crystal	symmetry	system	method	atomic volume [Å³ per atom]	measured
Hf<sub>4</sub>Sn<sub>2</sub>Bi<sub>5</sub>Sb	Fmm2	-	HSE	25.3	-
YCuSnSe2S	Cc	+1.2% biaxial strain in the (100) plane	GGA-PBEsol	22.7	-
ordered PbS<sub>0.25</sub>Se<sub>0.25</sub>Te<sub>0.5</sub>	R3m	-	r²SCAN	35.0	-
Y<sub>3</sub>Hf<sub>2</sub>ZrP<sub>6</sub>	C2/m	-	GGA-PBEsol	19.5	-
CaLa	P-6m2	-	PET-OMat-S (machine-learned potential)	38.8	-
AuAgCl<sub>6</sub>	R-3	-1% isotropic strain within the (0001) plane	HSE	25.1	-
In2Se5S	P1	+1% uniaxial strain along [001]	HSE06+D3(BJ)	26.6	-
chalcopyrite AgAlTe<sub>2</sub>	-	-1.6% isotropic strain within the (110) plane	MACE-MPA-0+D3(BJ) (machine-learned potential)	29.8	unstrained AgAlTe2 (I-42d): volume = 29.31 Å³/atom (diffraction)
BiSc<sub>2</sub>AlN<sub>4</sub>	Pmmm	-	SevenNet-0 (machine-learned potential)	12.0	-
ordered Hf<sub>0.2</sub>Ti<sub>0.8</sub>S<sub>0.8</sub>Se<sub>1.2</sub>	P3m1	ε_[1-100] = -1.2%, uniaxial	HSE06+D3(BJ)	19.8	-
Pb<sub>4</sub>CdS<sub>5</sub>	I4/m	-	PET-OMat-S (machine-learned potential)	25.9	-
Ba<sub>2</sub>SiS<sub>4</sub>	P2<sub>1</sub>/m	-	r²SCAN	27.3	-